{"compound": "O6Si2Sn", "space_group": "C222, orthorhombic", "system": "(001)-plane biaxial strain: +4.5%, cell clamped out of plane", "method": "PET-OMat-S (machine-learned potential)", "energy relative to the unstrained cell [meV/atom]": 38.51, "mean in-plane stress, positive in tension [GPa]": 7.954}
{"compound": "ordered AlTa0.5Nb0.5O4", "space_group": "Cm, monoclinic", "system": "biaxial ε∥ = -2%, (010) plane", "method": "GGA-PBE", "longest distance from O to its first shell of neighbours [Å]": 2.152, "strain normal to the (010) plane [%]": 1.324}
{"compound": "O3Sc2", "space_group": "R-3c, rhombohedral", "system": "pressurized to 15 GPa", "method": "MACE-MPA-0 (machine-learned potential)", "volume [Å³/atom]": 11.0, "experiment": "O3Sc2 (Ia-3) at ambient pressure: volume = 11.89 Å³/atom (296 K, diffraction)"}
{"compound": "CoFeMnNi", "space_group": "P3m1, trigonal", "method": "MACE-MPA-0 (machine-learned potential)", "volume [Å³/atom]": 11.0}